Calculated properties

Task: estimate the RS-DDH result for a W atom occupying a Mg lattice site in cubic Mg3N2 (1/24 substitution).
Answer: calculated max. energy gap near EF 1.580 eV, calculated ε(lowest unoccupied) − ε(highest occupied) 0.891 eV, total magnetization of the cell 2 Bohr magnetons and maximum local spin moment 1.282 Bohr magnetons
Measurements on undoped Mg3N2 (anti-bixbyite, Ia-3) find a band gap of 2.8 eV.

Task: estimate the DFT (PBEsol) result for Br substituting for S (site 1 of 3) in Cu2ZnSnS4 (Pmn21) (1 in 16).
Answer: calculated max. energy gap near EF 0.589 eV and calculated ε(lowest unoccupied) − ε(highest occupied) 0.000 eV

Q: What does HSE06 hybrid DFT give for a Cd atom occupying a Hg lattice site (site 2 of 3) in ordered Hg0.6Zn0.4Se (Cm) (1/9 substitution)?
A: The calculated max. energy gap near EF is 0.736 eV and the calculated ε(lowest unoccupied) − ε(highest occupied) is 0.736 eV.

Task: estimate the HSE06 hybrid DFT result for a Se atom occupying a Cl lattice site in GdWO4Cl (C2/m) (1/4 substitution) (remark: doubtful).
Answer: calculated max. energy gap near EF 1.710 eV

Q: What does HSE06 hybrid DFT give for a Bi atom occupying a S lattice site (next to 1 S) in barium palladium sulfide (BaPd2S4) (P21/m) (1/16 substitution)?
A: The calculated max. energy gap near EF is 0.429 eV, the calculated ε(lowest unoccupied) − ε(highest occupied) is 0.429 eV, the total magnetization of the cell is 1 Bohr magnetons and the maximum local spin moment is 0.259 Bohr magnetons.

Q: What does GW (G0W0@HSE06) give for a Sr atom occupying a Ca lattice site in cubic CaSiO3 perovskite (Pm-3m) (7.14% Sr substitution)?
A: The calculated max. energy gap near EF is 6.926 eV and the calculated ε(lowest unoccupied) − ε(highest occupied) is 6.926 eV.

Task: estimate the N12 result for a neutral vacant Zn site in Zn2BiSbO6 (R-3) (40-atom supercell).
Answer: calculated max. energy gap near EF 2.412 eV and calculated ε(lowest unoccupied) − ε(highest occupied) 0.000 eV

Q: What does HSE06 hybrid DFT give for a Si atom occupying a Sn lattice site in tin sulfide (SnS2) (Fd-3m) (25% Si substitution)?
A: The calculated max. energy gap near EF is 1.756 eV and the calculated ε(lowest unoccupied) − ε(highest occupied) is 1.756 eV.
As measured, SnS2 (P-3m1) has a band gap of 2.2 eV (n-type).

Q: What does r2SCANh give for a neutral O vacancy (site 7 of 8) in MgFe2P2O8 (P1) (26-atom cell) (remark: doubtful)?
A: The calculated max. energy gap near EF is 1.748 eV and the calculated ε(lowest unoccupied) − ε(highest occupied) is 1.748 eV.

Q: What does r2SCAN meta-GGA give for In substituting for Sn (next to 2 S and 4 Se) in ZrSn3S4Se4 (Cm) (1 in 6)?
A: The calculated max. energy gap near EF is 0.299 eV and the calculated ε(lowest unoccupied) − ε(highest occupied) is 0.000 eV.

Q: What does DD-RSH-CAM give for a Nb atom occupying a Sn lattice site in Ruddlesden-Popper Ba2SnO4 (1/5 substitution)?
A: The calculated max. energy gap near EF is 3.342 eV, the calculated ε(lowest unoccupied) − ε(highest occupied) is 2.811 eV, the total magnetization of the cell is 1 Bohr magnetons and the maximum local spin moment is 0.560 Bohr magnetons.

Q: What does r2SCAN+rVV10 give for a neutral Te-on-Se antisite defect in Pb6S3Se2Te (P-3m1) (36-atom supercell)?
A: The calculated max. energy gap near EF is 0.542 eV and the calculated ε(lowest unoccupied) − ε(highest occupied) is 0.542 eV.

Task: estimate the HISS result for bixbyite La2O3.
Answer: calculated max. energy gap near EF 5.562 eV and calculated ε(lowest unoccupied) − ε(highest occupied) 5.562 eV
In experiments on La2O3 (C-form, Ia-3), the optical gap is 5.6 eV (film, onset of strong absorption, UV absorption edge).

Task: estimate the HSE06 hybrid DFT result for N substituting for O in NaBa3BiO6 (R-3c) (1 in 24).
Answer: calculated max. energy gap near EF 2.486 eV, calculated ε(lowest unoccupied) − ε(highest occupied) 2.486 eV, total magnetization of the cell 1 Bohr magnetons and maximum local spin moment 0.782 Bohr magnetons

Task: estimate the r2SCANh result for scheelite-type YVO4.
Answer: calculated max. energy gap near EF 4.069 eV and calculated ε(lowest unoccupied) − ε(highest occupied) 4.069 eV
In experiments on YVO4 (zircon, I41/amd), the band gap is 3.8 eV (single crystal, optical absorption and reflectance).

Task: estimate the HSE06 hybrid DFT result for a Li atom occupying a Cd lattice site (site 2 of 3) in Cd5HgSSe5 (R3) (1/10 substitution) (remark: doubtful: the run may have ended in a false, metastable or unconverged electronic or spin state).
Answer: calculated max. energy gap near EF 1.421 eV

Q: What does GW (G0W0@r2SCAN) give for a Sn atom occupying a S lattice site in SO3 (P21/c) (1/8 substitution) (remark: doubtful)?
A: The calculated max. energy gap near EF is 3.974 eV.

Task: estimate the RS-DDH result for a S atom occupying an O lattice site (site 4 of 4) in K2ZnSi2O6 (C2221) (1/24 substitution).
Answer: calculated max. energy gap near EF 7.057 eV and calculated ε(lowest unoccupied) − ε(highest occupied) 7.057 eV

Task: estimate the HSE12s result for a neutral vacant O site (1-fold site) in potassium iron molybdenum oxide (KFeMo2O8) (P-3m1) (36-atom supercell) (remark: doubtful).
Answer: calculated max. energy gap near EF 3.385 eV

Task: estimate the DFT-LDA result for a neutral vacant O site (next to 1 In and 2 Ta) in indium tantalum oxide (InTaO4) (I41md) (24-atom supercell).
Answer: calculated max. energy gap near EF 1.225 eV and calculated ε(lowest unoccupied) − ε(highest occupied) 1.225 eV

Task: estimate the r2SCAN0 result for a Bi atom occupying a Te lattice site (next to 2 Ba, 1 Ca and 3 Sr) in barium strontium calcium telluride (BaSr2CaTe4) (P2/m) (1/16 substitution) (remark: doubtful).
Answer: calculated max. energy gap near EF 1.591 eV

Q: What does r2SCANh give for AgHS (Aem2)?
A: The calculated max. energy gap near EF is 2.772 eV and the calculated ε(lowest unoccupied) − ε(highest occupied) is 2.772 eV.

Task: estimate the r2SCAN meta-GGA result for YSc5InN7 (R3m).
Answer: calculated max. energy gap near EF 0.684 eV and calculated ε(lowest unoccupied) − ε(highest occupied) 0.684 eV

Task: estimate the HSE06 hybrid DFT result for Ag2CuAsO4 (P1).
Answer: calculated max. energy gap near EF 1.142 eV and calculated ε(lowest unoccupied) − ε(highest occupied) 1.142 eV

Task: estimate the DFT (PBEsol) result for a neutral Ni vacancy (site 1 of 2) in ScNi2AsO6 (R3) (40-atom cell).
Answer: calculated max. energy gap near EF 0.724 eV and calculated ε(lowest unoccupied) − ε(highest occupied) 0.000 eV

Task: estimate the HSE06 hybrid DFT result for yttrium scandium indium nitride (Y2Sc3InN6) (Pm).
Answer: calculated max. energy gap near EF 1.473 eV and calculated ε(lowest unoccupied) − ε(highest occupied) 1.473 eV

Q: What does HSE06 hybrid DFT give for a Sb atom occupying a Pb lattice site (5-fold site) in ordered Cs0.75Na0.25Pb (P21/m) (1/16 substitution)?
A: The calculated max. energy gap near EF is 0.224 eV and the calculated ε(lowest unoccupied) − ε(highest occupied) is 0.000 eV.

Q: What does MS-B86bl give for a Si atom occupying a Ge lattice site in Ba4GeTeI2 (P2/m) (1/4 substitution)?
A: The calculated max. energy gap near EF is 0.221 eV and the calculated ε(lowest unoccupied) − ε(highest occupied) is 0.221 eV.

Q: What does HSE06 hybrid DFT give for a Ti atom occupying a Sc lattice site (site 1 of 3) in ordered Sc0.75Al0.25N (Pmmn) (8.33% Ti substitution)?
A: The calculated max. energy gap near EF is 1.113 eV and the calculated ε(lowest unoccupied) − ε(highest occupied) is 0.000 eV.

Q: What does SCAN+rVV10 give for InSiTe3 (P-31m)?
A: The calculated max. energy gap near EF is 0.466 eV and the calculated ε(lowest unoccupied) − ε(highest occupied) is 0.466 eV.

Q: What does HSE06+D3(BJ) give for magnesium telluride (MgTe) (R-3m)?
A: The calculated max. energy gap near EF is 2.482 eV and the calculated ε(lowest unoccupied) − ε(highest occupied) is 2.482 eV.
Experiment gives MgTe (phase not stated) a band gap of 3.49 eV.

Task: estimate the HSE06+D3(BJ) result for a Bi atom occupying a Sb lattice site (site 6 of 6) in Sb6Se2Te7 (P1) (1/12 substitution).
Answer: calculated max. energy gap near EF 0.203 eV and calculated ε(lowest unoccupied) − ε(highest occupied) 0.203 eV